Formula	Space group	Method	Volume [A^3/atom]	measured
CsMg2BiTe	#62	HSE06+D3	32.7	-
Ba15PbThSn15O48	#1	B3LYP	14.8	-
GeSb2O6	#149	r2SCAN+rVV10	12.2	-
Ho2MgZrO6	#14	DFT-HSE06	12.1	-
NaIn5Se4S4	#216	r2SCAN+rVV10	24.9	-
MgAl2ZrN4	P-3m1	DFT-r2SCAN	11.2	-
CuNbW2Se6	#193	r2SCAN+rVV10	19.3	-
yttrium orthoborate	#167	DFT-r2SCAN	11.9	YBO3 (Cmcm): volume 10.89 Å³/atom (diffraction)